Computed values

compound  space group  system  measured  functional  result
rock-salt BaS  Fm-3m  +1.6% biaxial strain parallel to (001)  unstrained BaS (Fm-3m): density 4.25 g/cm³ (given as specific gravity)  DFT-PBEsol  density 4.280 g/cm³; mean distance to the nearest neighbour 3.159 Å; shortest distance from Ba to its first shell of neighbours 3.159 Å; longest distance from Ba to its first shell of neighbours 3.225 Å; strain normal to the (001) plane -0.499 %
Hf2CSn MAX phase  -  -  density 11.8 g/cm³, a = 3.3, c = 14.4 Å  DFT-PBEsol  density 11.94 g/cm³; mean distance to the nearest neighbour 2.459 Å; lattice constant a 3.303 Å; lattice constant c 14.35 Å; mean distance from the Hf site to its 3 nearest neighbours 2.265 Å
L12 LuAl3  Pm-3m  -  a = 4.191 Å (powder, X-ray diffraction)  DFT-PBEsol  density 5.964 g/cm³; mean distance to the nearest neighbour 2.931 Å; lattice constant a 4.146 Å; mean distance from the Lu site to its 12 nearest neighbours 2.931 Å
VAs  P63/mmc  -  VAs (Pnma): density 6.28 g/cm³  DFT-PBEsol  density 7.155 g/cm³; mean distance to the nearest neighbour 2.472 Å; lattice constant a 3.214 Å; lattice constant c 6.529 Å; mean distance from the As site to its 6 nearest neighbours 2.472 Å
rock-salt NaCl  Fm-3m  uniaxially strained by +0.8% along [110]  unstrained NaCl (face-centred cubic, Fm-3m): density 2.16 g/cm³  DFT-PBEsol  density 2.209 g/cm³; mean distance to the nearest neighbour 2.795 Å; shortest distance from Cl to its first shell of neighbours 2.795 Å; longest distance from Cl to its first shell of neighbours 2.804 Å; mean transverse strain -0.225 %
Al1 Cu3  Pm-3n  -  -  DFT-PBEsol  density 7.443 g/cm³; mean distance to the nearest neighbour 2.366 Å; lattice constant a 4.596 Å; mean distance from the Cu site to its 14 nearest neighbours 2.671 Å
Cu1 Ir1 Pt1 Ru1  P3m1  -  -  DFT-PBEsol  density 16.77 g/cm³; mean distance to the nearest neighbour 2.618 Å; lattice constant a 2.696 Å; lattice constant c 8.684 Å; mean distance from the Pt site to its 12 nearest neighbours 2.714 Å
Cu1 In1 Pt2  P4/mmm  -  -  DFT (r2SCAN)  density 15.26 g/cm³; mean distance to the nearest neighbour 2.768 Å; lattice constant a 4.046 Å; lattice constant c 3.779 Å; mean distance from the In site to its 12 nearest neighbours 2.799 Å
hcp Sc  -  -  density 2.99 g/cm³ (hex), a = 3.31 Å (hcp)  DFT-PBEsol  density 3.156 g/cm³; mean distance to the nearest neighbour 3.169 Å; lattice constant a 3.278 Å; lattice constant c 5.084 Å; mean distance from the Sc site to its 12 nearest neighbours 3.223 Å
Cu2 P2 Sr1  I4/mmm  -  -  DFT (r2SCAN)  density 5.523 g/cm³; mean distance to the nearest neighbour 2.547 Å; lattice constant a 4.134 Å; lattice constant c 9.734 Å; mean distance from the P site to its 4 nearest neighbours 2.404 Å
N4 Sc3 Ti1  Pm-3m  -  -  DFT-PBEsol  density 4.663 g/cm³; mean distance to the nearest neighbour 2.199 Å; lattice constant a 4.397 Å; mean distance from Ti to its 6 nearest neighbours 2.199 Å; mean distance from Sc to its 6 nearest neighbours 2.199 Å
In1 N1 Ti2  P63/mmc  -  density 6.54 g/cm³ (theoretical density from lattice parameters), a = 3.07, c = 13.97 Å (hexagonal)  DFT-PBEsol  density 6.656 g/cm³; mean distance to the nearest neighbour 2.297 Å; lattice constant a 3.052 Å; lattice constant c 13.89 Å; mean distance from the N site to its 6 nearest neighbours 2.078 Å